## Zn3MgO4 [Pmc21], N-on-O substitution (site 1 of 4), doped with 12.5% nitrogen
HSE06 results
remark: doubtful
theoretical largest energy gap near the Fermi level: 0.338 eV
experimental value: Zn3MgO4 (alloy, P63mc): band gap 3.83 eV (film, optical absorption)